HSE06 hybrid DFT predicts that scheelite-type strontium molybdate(VI) (temperature: 300) has a κ$_L$ along the highest-κ$_L$ direction (BTE, HSE06, 300 K) of 3.18 W m-1 K-1, a Tr(κ$_L$)/3 of the isotope-pure crystal at 300 K from the phonon Boltzmann equation with HSE06 of 3.08 W m-1 K-1, a HSE06-BTE ratio of four-phonon to total scattering for heat-conducting modes at T = 300 K of 9.6 %, a κ-weighted median phonon MFP (HSE06, BTE, 300 K) of 11.5 nm, a phonon thermal conductivity along a at 300 K from the BTE with HSE06 force constants of 3.18 W m-1 K-1 and a κ$_{ph}$,b (300 K, HSE06 BTE) of 3.18 W m-1 K-1. Experiment gives it a thermal conductivity of 4.2 W/(m K) (in the basal plane, 300 K).